| Formula | Symmetry | System | Theory | Remark | Result | observed |
|---|---|---|---|---|---|---|
| CsAlSe$_2$ | Fd$\bar{3}$m, #227 | - | PBEsol | - | lowest zone-center optical phonon frequency (negative if imaginary) -94.60 cm-1; extraordinary minus ordinary refractive index 0.000 | - |
| LaYAl$_2$O$_6$ | P$\bar{3}$m1, #164 | - | SevenNet-0 (machine-learned potential) | - | volume per atom 12.9 Å³/atom | - |
| SnSe2 | - | sheet | LDA | - | E$_{vac}$ − E$_{VBM}$ 6.11 eV | - |
| Al$_3$As$_2$Sb | P3m1, #156 | +1.5% [1$\bar{1}$00] uniaxial strain | PBE0@PBE | - | theoretical minimum direct band gap 1.571 eV | - |
| CaOsO$_3$ | I4/mcm, #140 | - | r2SCAN+rVV10 | doubtful: it includes the strain energy of another functional's geometry | heat of formation -1.93 eV atom⁻¹ | - |
| ZrTi$_5$ | P$\bar{6}$m2, #187 | +3% uniaxial deformation along [11$\bar{2}$0], cell otherwise fixed | LDA | - | average DOS within approximately ±0.2 eV of the Fermi level 1.102 states/eV per atom | - |
| SnGe$_3$C$_4$ | C2/m, #12 | - | PW91 | doubtful: it includes the strain energy of another functional's geometry | energy relative to the Pm ordering -9.537 meV/atom | - |
| SbAlPAs | P3m1 | - | PET-OMat-S (machine-learned potential) | - | heat of formation -0.10 eV atom⁻¹ | - |
| Pt2In3Al | Cmmm | -4.5% biaxial strain in the (001) plane, other dimensions held | PBEsol | doubtful | strain-induced change in total energy 75.21 meV/atom | - |
| Cu3NbSe2S2 | Cmm2 | +1% biaxial strain in the (001) plane | PBE | - | hole effective mass (harmonic mean over directions) 0.714 mₑ; strain-induced change in total energy 1.093 meV/atom; average of the two in-plane principal stresses (tension taken as positive) 0.900 GPa | - |
| CsLiSO | P3m1 | - | PBE | doubtful | hole effective mass (harmonic mean over directions) 5.558 mₑ | - |
| WHfS$_4$ | - | sheet, at the lattice parameters of WMoS$_4$ | PW91 | - | WF 6.00 eV | - |
| lanthanum lutetium oxide | P3m1, #156 | - | PBEsol | - | heat of formation -3.59 eV atom⁻¹ | - |
| Mn3SnAs4O16 | Pm | - | r²SCAN | - | net magnetization 0.54 μB/atom | - |
| V$_4$Ni$_4$Si$_7$ | I4/mmm, #139 | - | PBE | - | lattice constant a 12.33 angstrom; lattice constant c 4.846 angstrom | - |
| Cd$_2$HgF$_6$ | C2/c, #15 | - | HSE06 | - | theoretical band gap 4.05 eV | - |
| Fe3Sn | Fm-3m | - | PBEsol | - | lowest zone-center optical phonon frequency (negative if imaginary) 178.8 cm-1 | - |
| magnesium metasilicate | R3c, #161 | (0001) in-plane biaxial strain of -1.2% | rigid-ion Morse (force field) | - | volume per atom 8.8 Å³/atom | unstrained MgSiO3 (Pbca): volume = 10.39 Å³/atom (diffraction) |
| Sr$_2$MnReO$_6$ | Fm$\bar{3}$m, #225 | - | PBEsol | doubtful | heat of formation -2.29 eV atom⁻¹ | - |
| pyrite-type ruthenium dioxide | - | - | HSE03 | - | theoretical band gap 0.00 eV | RuO2 (P42/mnm): band gap = 0 eV (a metal, no gap) |
| Pd5CdAs | P4/mmm | - | PBE | - | volume per atom 16.6 Å³/atom | - |
| WNbSi$_2$ | Immm, #71 | at the lattice parameters of TiNbSi$_2$ | PET-OMat-S (machine-learned potential) | - | Hill shear modulus 55.62 GPa; Young's modulus (Voigt–Reuss–Hill average) 151.0 GPa; Voigt-Reuss-Hill Poisson ratio ν$_{VRH}$ 0.357; polycrystalline P-wave velocity 5.279 km/s; S-wave velocity of the polycrystalline material 2.487 km/s; elastic-constant Debye temperature T$_D$ 335.2 K | - |
| Hf$_3$ZrS$_5$Se$_3$ | Pm, #6 | - | PBE+D3(BJ) | - | lattice constant a 6.315 angstrom; unit cell dimension b 3.652 angstrom; lattice constant c 11.76 angstrom; crystallographic density D$_x$ 6.268 g/cm^3; mean nearest-neighbour distance 2.567 angstrom; lattice parameter β (conventional cell) 90.03 deg | - |
| MgZnO2 | R3m | -4.5% biaxial strain in the (0001) plane | rigid-ion Morse (force field) | - | strain-induced change in total energy 37.60 meV/atom; average of the two in-plane principal stresses (tension taken as positive) -11.77 GPa | - |
| NaAgNb$_2$O$_6$ | R3, #146 | - | r²SCAN | - | heat of formation -2.46 eV atom⁻¹ | - |
| CaMg2Sb2 | P-3m1 | +2.4% uniaxial strain along [1-100], other dimensions held | GLLB-SC | doubtful: the result may have an error that comes from the set-up or the analysis | average electron effective mass 0.32 mₑ | - |
| CsTiICl$_2$ | P4/mmm, #123 | -0.75% [100] uniaxial strain | PBE | - | net magnetization 0.40 μB/atom | - |
| MnFePtNi$_5$ | Imma, #74 | - | PBE | - | average DOS within approximately ±0.4 eV of the Fermi level 0.720 states/eV per atom; spin polarisation near the Fermi level -26.15 %; highest spin moment of any atom 3.633 μB | - |
| AlTaO4 | Cmmm | +2% biaxial strain in the (100) plane | PET-OMAD-S (machine-learned potential) | - | strain-induced change in total energy 14.38 meV/atom; average of the two in-plane principal stresses (tension taken as positive) 10.65 GPa | - |
| LiAsF6 | R-3 | -3% uniaxial strain along [11-20], other dimensions held | PBEsol | without LO-TO splitting | highest-frequency Γ mode without LO–TO splitting 669 cm-1 | unstrained LiAsF6 (R-3): highest zone-centre phonon = 712 cm⁻¹ (powder, infrared absorption) |
| LaYSc$_2$O$_6$ | P$\bar{3}$m1, #164 | under biaxial strain of -1.5% in the (0001) plane, other dimensions fixed | r²SCAN | - | mean nearest-neighbour distance 2.103 angstrom; min. Y–1NN distance 2.294 angstrom; largest Y–ligand distance in the first coordination shell 2.294 angstrom | - |
| Co$_6$PdNi | Pm, #6 | - | PBE | - | net magnetization 1.37 μB/atom | - |